Simulation summary

compound	symmetry	system	theory	remark	result	experiment
Ga3LaMg4	P4/mmm	-	MS1	-	DOS within ~0.2 eV of EF 0.360 states/eV per atom	-
Al2CdNi3	P4/mmm	-	LAK	-	DOS within ~0.2 eV of EF 0.478 states/eV per atom	-
Ga3Co4Cr	P4/mmm	pressure: 12 GPa	TASK	-	DOS within ~0.2 eV of EF 0.491 states/eV per atom; spin polarization near the Fermi level 55.59 %; maximum atom-resolved spin moment 2.049 Bohr magnetons	-
Mg2Pd6B	Fm-3m	-	DFT-r2SCAN	-	DOS within ~0.2 eV of EF 0.296 states/eV per atom; arithmetic mean of the Voigt and Reuss shear moduli 55.05 GPa; aggregate Young's modulus Y (VRH) 147.5 GPa; stiffness matrix element C11 207.0 GPa; stiffness matrix element C12 126.5 GPa; stiffness matrix element C44 67.90 GPa	-
SnCo2Ti	P4/mmm	-1% (001) biaxial strain	DFT-HSE06	doubtful	DOS within ~0.2 eV of EF 0.150 states/eV per atom; spin polarization near the Fermi level 61.57 %; maximum atom-resolved spin moment 1.516 Bohr magnetons	unstrained SnCo2Ti (Fm-3m): ordered moment = 1.03 μB (for Co, Moment per Co)
Rh5Cr	P4/mmm	under uniaxial strain of -2.4% in the [100] direction	DFT-PBEsol	-	DOS within ~0.2 eV of EF 1.123 states/eV per atom; ΔE vs. the undeformed cell 12.01 meV per atom; uniaxial stress σ (positive in tension) -12.54 GPa	-
Ta5W2	R-3m	-	MS-PBEl	-	DOS within ~0.2 eV of EF 0.953 states/eV per atom	-
PbFe7	I4/mmm	-	DFT-r2SCAN	-	DOS within ~0.2 eV of EF 0.567 states/eV per atom; spin polarization near the Fermi level -40.60 %; maximum atom-resolved spin moment 2.815 Bohr magnetons	-
Zn4PdSc5	P4/mmm	-	HISS	-	DOS within ~0.2 eV of EF 0.498 states/eV per atom	-
silicon carbide (SiC)	P-4m2	-	GFN1-xTB (tight binding)	-	DOS within ~0.2 eV of EF 0.349 states/eV per atom	-
LaYNi4Ga2	P-6m2	+3.6% biaxial strain in the (0001) plane	DFT-PBEsol	-	DOS within ~0.2 eV of EF 0.603 states/eV per atom; ΔE vs. the undeformed cell 27.72 meV per atom; mean in-plane stress (negative in compression) 7.224 GPa	-
GeSi6C	Amm2	under uniaxial strain of -0.75% in the [001] direction	DFT-r2SCAN	-	DOS within ~0.2 eV of EF 0.071 states/eV per atom; ΔE vs. the undeformed cell 0.495 meV per atom; uniaxial stress σ (positive in tension) -1.075 GPa	-
TaTiVGe3	Imm2	pressure: 10 GPa	optB88-vdW	-	DOS within ~0.2 eV of EF 0.787 states/eV per atom	-
Ir6Ru2Cr	C2/m	biaxially strained by +1.6% in the (001) plane, cell otherwise fixed	DFT-HSE06	-	DOS within ~0.2 eV of EF 0.690 states/eV per atom	-
Hf4ZnGaN2	P-6m2	+2% uniaxial strain along [11-20]	BEEF-vdW	-	DOS within ~0.2 eV of EF 0.309 states/eV per atom	-
Mn4MoTi	F-43m	-1.6% (001) biaxial strain	DFT-r2SCAN	doubtful: the average over energy may be far from the value at the Fermi level itself, and can even change the other way	DOS within ~0.2 eV of EF 1.406 states/eV per atom	-